r²SCAN predicts that fluorite-type AuGa₂ has a volume per atom of 18.9 Å³ per atom. As measured, AuGa2 (Fm-3m) has a volume of 18.57 Å³/atom (diffraction).
PBEsol gives TaN [I4₁md, no. 109] a volumetric mass density of 15.19 g/cm^3, an average distance from each atom to its closest neighbor of 2.207 Å, a unit cell dimension a of 2.890 Å, a cell length c of 10.20 Å and a mean N-site bond distance (CN = 6) of 2.220 Å. As measured, TaN (hexagonal, P-62m) has a density of 14.36 g/cm³ (theoretical (X-ray) density).